Simulation summary

Hg3STe2 (space group I-4m2) was studied in DFT-PBE (remark: doubtful), where its shear modulus (Hill average) equals 12.04 GPa, its Young's modulus (Hill average) equals 32.70 GPa, its elastic constant C11 equals 59.87 GPa, its elastic constant C12 equals 23.13 GPa, its elastic constant C13 equals 32.70 GPa and its elastic constant C33 equals 47.01 GPa.
Within DFT-r2SCAN, monoclinic Ge6SSe3Te2 (space group Cm) is found to have a shear modulus (Hill average) of 20.80 GPa, a Young's modulus (Hill average) of 51.12 GPa, a Poisson's ratio (Hill average) of 0.229, a longitudinal speed of sound in a polycrystal of 3.331 km/s and a transverse speed of sound in a polycrystal of 1.975 km/s.
rhombohedral Mo6Cu7 (space group R-3m) was studied in MACE-MPA-0 (machine-learned potential), where its shear modulus (Hill average) equals 78.93 GPa, its Young's modulus (Hill average) equals 214.3 GPa, its elastic constant C11 equals 361.4 GPa, its elastic constant C12 equals 216.0 GPa, its elastic constant C13 equals 178.7 GPa and its elastic constant C33 equals 390.3 GPa.
cubic Ta6FeNi (space group Pm-3) was studied in SevenNet-l3i5 (machine-learned potential), where its shear modulus (Hill average) equals 66.32 GPa, its Young's modulus (Hill average) equals 180.3 GPa, its elastic constant C11 equals 346.6 GPa, its elastic constant C12 equals 146.7 GPa, its elastic constant C44 equals 50.12 GPa and its Poisson's ratio (Hill average) equals 0.359.
Within Stillinger-Weber (force field), trigonal Zn3SSeTe (space group P3m1) is found to have a shear modulus (Hill average) of 35.59 GPa, a Young's modulus (Hill average) of 94.71 GPa, an elastic constant C11 of 163.0 GPa, an elastic constant C12 of 80.63 GPa, an elastic constant C13 of 59.76 GPa and an elastic constant C33 of 126.1 GPa.
Within PET-OMAD-S (machine-learned potential), rhombohedral Zn5Se2Te3 (space group R3m) is found to have a shear modulus (Hill average) of 24.32 GPa, a Young's modulus (Hill average) of 63.34 GPa, an elastic constant C11 of 92.05 GPa, an elastic constant C12 of 36.48 GPa, an elastic constant C13 of 31.29 GPa and an elastic constant C33 of 98.19 GPa.
Within MACE-MPA-0+D3(BJ) (machine-learned potential), rhombohedral InAlO3 (space group R32) is found to have a shear modulus (Hill average) of 89.64 GPa, a Young's modulus (Hill average) of 233.1 GPa, an elastic constant C11 of 345.8 GPa, an elastic constant C12 of 163.9 GPa, an elastic constant C13 of 116.6 GPa and an elastic constant C33 of 283.3 GPa.
MgHgSe2 (space group P3m1) was studied in r2SCAN+D4, where its shear modulus (Hill average) equals 14.73 GPa, its Young's modulus (Hill average) equals 40.32 GPa, its elastic constant C11 equals 72.56 GPa, its elastic constant C12 equals 44.61 GPa and its elastic constant C13 equals 35.91 GPa.
delafossite CuInO2 (space group R-3m) was studied in PBE+D3(BJ), where its shear modulus (Hill average) equals 30.23 GPa, its Young's modulus (Hill average) equals 83.72 GPa, its elastic constant C11 equals 161.7 GPa, its elastic constant C12 equals 70.14 GPa and its elastic constant C13 equals 95.01 GPa.
Within PET-OMat-S (machine-learned potential), orthorhombic Cu2ZnPbS4 (space group Pmn21) is found to have a shear modulus (Hill average) of 22.68 GPa and a Young's modulus (Hill average) of 60.76 GPa.
anti-Ruddlesden–Popper Ca4As2O (space group I4/mmm) was studied in DFT-r2SCAN, where its shear modulus (Hill average) equals 45.69 GPa, its Young's modulus (Hill average) equals 110.2 GPa, its elastic constant C11 equals 138.8 GPa, its elastic constant C12 equals 21.96 GPa and its elastic constant C13 equals 30.38 GPa.
trigonal ZrNbCN (space group P3m1) was studied in PET-OMat-S (machine-learned potential), where its shear modulus (Hill average) equals 127.3 GPa, its Young's modulus (Hill average) equals 325.5 GPa, its elastic constant C11 equals 446.4 GPa, its elastic constant C12 equals 140.8 GPa, its elastic constant C13 equals 132.1 GPa and its elastic constant C33 equals 497.5 GPa.
Within PBE+rVV10L, AlN (space group Fm-3m) is found to have a shear modulus (Hill average) of 219.3 GPa, a Young's modulus (Hill average) of 511.3 GPa, an elastic constant C11 of 433.0 GPa, an elastic constant C12 of 165.9 GPa and an elastic constant C44 of 305.8 GPa. In experiments on AlN (P63mc), the shear modulus is 130 GPa. In experiments on AlN (phase not stated), the Young's modulus is 310 GPa (ceramic, liquid-phase sintered).
Within EAM (force field), orthorhombic Fe2Co3Ni3 (space group Pmmm) is found to have a shear modulus (Hill average) of 60.42 GPa and a Young's modulus (Hill average) of 161.1 GPa.
Within SevenNet-l3i5 (machine-learned potential), monoclinic Ru3CoNi4 (space group P2/m) is found to have a shear modulus (Hill average) of 84.02 GPa, a Young's modulus (Hill average) of 226.4 GPa, a Poisson's ratio (Hill average) of 0.347, a longitudinal speed of sound in a polycrystal of 5.891 km/s, a transverse speed of sound in a polycrystal of 2.852 km/s and an elastic Debye temperature of 416.9 K.
Cs2AgBiBr6 (space group Fm-3m) was studied in PET-OMat-S (machine-learned potential), where its shear modulus (Hill average) equals 6.08 GPa, its Young's modulus (Hill average) equals 16.60 GPa, its elastic constant C11 equals 27.62 GPa, its elastic constant C12 equals 17.22 GPa, its elastic constant C44 equals 6.74 GPa and its Poisson's ratio (Hill average) equals 0.366. When it is measured, the Young's modulus is 22.6 GPa, the C11 is 44.52 GPa (single crystal, inelastic X-ray scattering), the C12 is 19.4 GPa (single crystal, 293 K, Brillouin light scattering) and the C44 is 10.1 GPa (single crystal, 293 K, Brillouin light scattering).